Compound; Symmetry; Case; Method; Cell volume per atom [Å³/atom]; experiment
α-Sn; -; +2.4% (111) biaxial strain; SevenNet-l3i5 (machine-learned potential); 37.4; unstrained Sn (Fd-3m): volume = 34.19 Å³/atom (diffraction)
NaHF2; No. 166; at 2 GPa; DFT-PBEsol; 11.3; NaHF2 (R-3m) at ambient pressure: volume = 11.98 Å³/atom (diffraction)
PbCdSe2; No. 115; -; DFT (LDA); 32.1; -
β-PbF2; -; -; DFT-PBEsol; 17.1; volume = 17.46 Å³/atom (diffraction)
V; No. 229; +0.5% uniaxial strain parallel to [001]; DFT-r2SCAN; 13.3; unstrained V (Im-3m): volume = 13.83 Å³/atom (298 K, diffraction)
fcc Ir; No. 225; -; optB86b-vdW; 14.4; volume = 14.15 Å³/atom (diffraction)
hexagonal ZnTe; No. 186; -2.4% (0001) biaxial strain; Stillinger-Weber (force field); 27.6; unstrained ZnTe (P63mc): volume = 27.59 Å³/atom (diffraction)
TaWCSi; No. 25; -; PET-OMat-S (machine-learned potential); 13.8; -
cubic SrF2; No. 225; +1.5% (110) biaxial strain; PET-OMAD-S (machine-learned potential); 16.2; unstrained SrF2 (Fm-3m): volume = 15.54 Å³/atom (diffraction)
cubic CdTe; -; -; MS2; 34.2; volume = 34.01 Å³/atom (diffraction)
CdHgTe2; No. 115; -; DFT-PBEsol; 34.4; -
zinc-blende GaAs; F-43m; -2.4% uniaxial strain along [110]; DFT-r2SCAN; 22.5; unstrained GaAs (F-43m): volume = 22.59 Å³/atom (diffraction)
WTaSi4; No. 65; -; DFT-PBEsol; 13.9; -
TaZrC2; No. 123; -; DFT-PBE; 12.0; -
fluorite-type SiO2; No. 225; -; AM05; 7.8; SiO2 (P3121): volume = 12.62 Å³/atom (diffraction)
ScGa2InN4; Cmmm; -; DFT-PBEsol; 10.8; -